We ran r2SCAN on Mg4Ni5Sb4 (#160) and found that its bulk modulus is 100 GPa.
When MgPd6As2 (C2/m) is calculated with r2SCAN, the resistivity times mean free path along worst axis is 27.0 ×10⁻¹⁶ Ω m².
When stannite Cu2ZnSiS4 (#121) is calculated with r2SCAN, the distance to the next valence band is 0.00 eV.
We ran r²SCAN with spin–orbit coupling on Mg3Si6As8 (#212) and found that its valence spin splitting is 4 meV and its conduction spin splitting is 0.00 meV.
When Sr2Pt4Al3Sn (#115) is calculated with r2SCAN, the reflectance (450 nm) is 59 %, the reflectance (550 nm) is 65 %, the reflectance (633 nm) is 65 % and the reflectance (650 nm) is 65 %.
When recoil-free γ-ray resonance absorption by ruthenium-99 in Th6RuSn2 (#189) is calculated with r2SCAN, the isomer shift against Ru metal (Ru) is 0.13 mm/s, the quadrupole coupling (Ru) is 0.54 mm/s, the field gradient Vzz (Ru) is 6.93 ×10²¹ V/m² and the field gradient's asymmetry (Ru) is 0.00.
When Ba2RhBi6 (P-3m1) is calculated with r²SCAN+rVV10, the bulk modulus is 47 GPa.
When Ca2RhPd3Ga4 (#115) is calculated with r2SCAN, the energy of formation is -0.77 eV/atom.
When Co4InAs3 (Imm2) is calculated with r2SCAN, the largest spin moment within a sphere is 0.66 μB and the best other order less best altermagnet is -19 meV per magnetic atom.
We ran r2SCAN on Ag3AuIn3O8 (P-1) and found that its mean Bader charge (Ag) is 0.57 e, its mean Bader charge (Au) is 1.38 e, its mean Bader charge (In) is 1.95 e and its mean Bader charge (O) is -1.12 e.
When HfIrAl (#62) is calculated with r2SCAN, the mean interband ε2 from 800 to 2500 nm is 36.
When PdRhF6 (P21/c) is calculated with r2SCAN, the hole mass (normal to the ab plane) is 3.6 m_e, the hole mass (along b) is 7.1 m_e and the hole mass (along a) is 9.1 m_e.
We ran r2SCAN on Ba6Au3O (#36) and found that its states at the Fermi level per eV per atom of its element (Ba 5d) is 0.94, its states at the Fermi level per eV per atom of its element (Au 5d) is 0.032 and its states at the Fermi level per eV per atom of its element (O 2p) is 0.063.
When InTeS (#14) is calculated with r²SCAN+rVV10, the electron mass (at 43° from the normal to the bc plane) is 0.22 m_e, the electron mass (at 43° from c) is 0.24 m_e and the electron mass (along b) is 0.74 m_e.
When Ca4InGa2 (#166) is calculated with r2SCAN, the field gradient Vzz (In) is -0.44 ×10²¹ V/m², the field gradient's asymmetry (In) is 0.00, the quadrupole coupling size (In) is 8.13 MHz, the highest NQR line (In) is 1.36 MHz, the field gradient Vzz (Ga) is -0.24 ×10²¹ V/m² and the field gradient's asymmetry (Ga) is 0.00.
We ran r²SCAN+U on BaFe2O4 (Cmc21) and found that its mean Bader charge (Ba) is 1.63 e, its mean Bader charge (Fe) is 1.76 e and its mean Bader charge (O) is -1.29 e.
When Zr6RuAs2 (#189) is calculated with r2SCAN, the electrons per atom (filled shells, Zr 4d) is 3.1, the band centre from the Fermi level (filled shells, Zr 4d) is -1.88 eV, the electrons per atom (filled shells, Ru 4d) is 7.3, the band centre from the Fermi level (filled shells, Ru 4d) is -2.75 eV, the electrons per atom (filled shells, As 4s) is 1.5 and the band centre from the Fermi level (filled shells, As 4s) is -11.65 eV.
We ran r2SCAN on La2Pd3Ga (#69) and found that its energy of formation is -0.84 eV/atom.
We ran r2SCAN on Hf3Rh2Pd (#65) and found that its states at the Fermi level per eV per atom of its element (Hf 5d) is 0.92, its states at the Fermi level per eV per atom of its element (Rh 4d) is 0.62 and its states at the Fermi level per eV per atom of its element (Pd 4d) is 0.37.
When CsPb(BF4)3 (#8) is calculated with r²SCAN with spin–orbit coupling, the valence spin splitting is 3 meV, the conduction spin splitting is 47 meV and the conduction spin splitting coefficient α is 0.21 eV Å.
When ZrTiMoRh (P4mm) is calculated with r2SCAN, the field gradient Vzz (Zr) is -0.75 ×10²¹ V/m², the field gradient's asymmetry (Zr) is 0.00, the quadrupole coupling size (Zr) is 3.20 MHz, the highest NQR line (Zr) is 0.960 MHz, the field gradient Vzz (Ti) is 0.20 ×10²¹ V/m² and the field gradient's asymmetry (Ti) is 0.00.
When Ca3Pt4In7 (#12) is calculated with r2SCAN, the colour CIELAB (L*) is 85, the colour CIELAB (a*) is -1, the colour CIELAB (b*) is 8 and the colour CIELAB (C*) is 8.
We ran r²SCAN+U on MnTiSb2O8 (#65) and found that its field gradient Vzz (Mn) is 1.97 ×10²¹ V/m², its field gradient's asymmetry (Mn) is 1, its quadrupole coupling size (Mn) is 15.7 MHz, its highest NQR line (Mn) is 4.15 MHz, its field gradient Vzz (Ti) is 6.45 ×10²¹ V/m² and its field gradient's asymmetry (Ti) is 0.06.
When Li6PuO6 (#166) is calculated with r²SCAN shifted to the HSE06 gap, the refractive index at 589 nm (across c) is 1.90 and the refractive index at 589 nm (along c) is 1.79.
When IrSe2F (C2/m) is calculated with r2SCAN, the bulk modulus is 79 GPa.
We ran r²SCAN+rVV10 shifted to the HSE06 gap on K2BaNpTe4 (#10) and found that its refractive index at 589 nm (at 9° from a) is 2.26, its refractive index at 589 nm (nearly perpendicular to the ab plane) is 2.50 and its refractive index at 589 nm (along b) is 3.07.
We ran r2SCAN on Ni2PdGa3 (P4/mmm) and found that its absorption of a small sphere in water (400 to 700 nm) is 22 μm²/μm³ and its absorption of a small sphere in water (700 to 1350 nm) is 9.1 μm²/μm³.
We ran r2SCAN on Pd2O3 (#12) and found that its elastic constant (C46) is 10.2 GPa.
When K3Ge2I7 (I4/mmm) is calculated with r²SCAN+rVV10, the field gradient Vzz (Ge) is -0.38 ×10²¹ V/m², the field gradient's asymmetry (Ge) is 0.00, the quadrupole coupling size (Ge) is 1.80 MHz and the highest NQR line (Ge) is 0.299 MHz.
When MnRu3Ir12 (P4/mmm) is calculated with r2SCAN, the electrons per atom (filled shells, Mn 3d) is 5.6, the band centre from the Fermi level (filled shells, Mn 3d) is -3.05 eV, the electrons per atom (filled shells, Ru 4d) is 7.2, the band centre from the Fermi level (filled shells, Ru 4d) is -3.39 eV, the electrons per atom (filled shells, Ir 5d) is 7.8 and the band centre from the Fermi level (filled shells, Ir 5d) is -3.88 eV.
When UIrSn (#189) is calculated with r2SCAN, the volume is 21.5 Å³/atom.
Experiment gives C3H10NBr (P21/m) a volume of 9.35 Å³/atom (100 K, diffraction). When C3H10NBr (#11) is calculated with r²SCAN+rVV10, the volume is 8.9 Å³/atom.